First-principles data

We ran MS-PBEl on the (001) surface of HfTi2Sb [Cmcm] (5.9 Å film) and found that its theoretical band gap is 0.00 eV. When the (010) surface of IrSi (iridium monosilicide) [P2_1/c] (film 20.5 angstroms in thickness) is calculated with DFT-PBEsol, the work function is 4.77 eV. Measurements on IrSi (Pnma) find a work function of 5.08 eV (photoemission in UHV). When Zr4Pt4SnGeSi2 [Pm] is calculated with hybrid DFT (HSE06), the formation energy is -1.20 eV per atom. We ran N12-SX on the (001) surface of low cristobalite (silicon(IV) oxide) (film 7.0 angstroms in thickness) and found that its electron affinity is 3.72 eV. Experiment gives SiO2 (phase not stated) an electron affinity of 0.9 eV. When Zn substituting for Al in YPt2Al3 [P-3m1] (1 in 27) is calculated with DFT-PBEsol, the density of states within about 0.4 eV of the Fermi level is 0.384 states/eV per atom. We ran SevenNet-l3i5+D3(BJ) (machine-learned potential) on As_{Sb} in In3AlP3Sb [Pm] (sublattice concentration 1/4) and found that its substitution energy is -0.59 eV. When Zn_{Al} in IrAl2O6 [P4_2/mnm] (sublattice concentration 1/8) is calculated with DFT (r2SCAN), the density of states within about 0.4 eV of the Fermi level is 0.426 states/eV per atom. When a PdCuSn(001) slab [I4/mmm] (film 6.8 angstroms in thickness) is calculated with DFT (r2SCAN) (remark: doubtful), the work function is 4.58 eV. We ran TPSS on a two-dimensional structure of In2S3 (indium sulphide) [Cm] (2-layer) (remark: doubtful) and found that its ionization potential is 6.43 eV. We ran hybrid DFT (HSE06) on B_{C} (site 1 of 3) in Ti3MoC3N [R3m] (sublattice concentration 1/12) and found that its density of states within about 0.4 eV of the Fermi level is 0.277 states/eV per atom. When SrCrMn2F8 [Cmmm] is calculated with DFT-PBEsol (remark: not the ground state), the net magnetic moment is 1.17 μB per atom. When TaNbCu2Al2 [Amm2] is calculated with hybrid DFT (HSE06) (remark: doubtful: the average over energy may be far from the value at the Fermi level itself, and can even change the other way), the density of states within about 0.4 eV of the Fermi level is 0.461 states/eV per atom.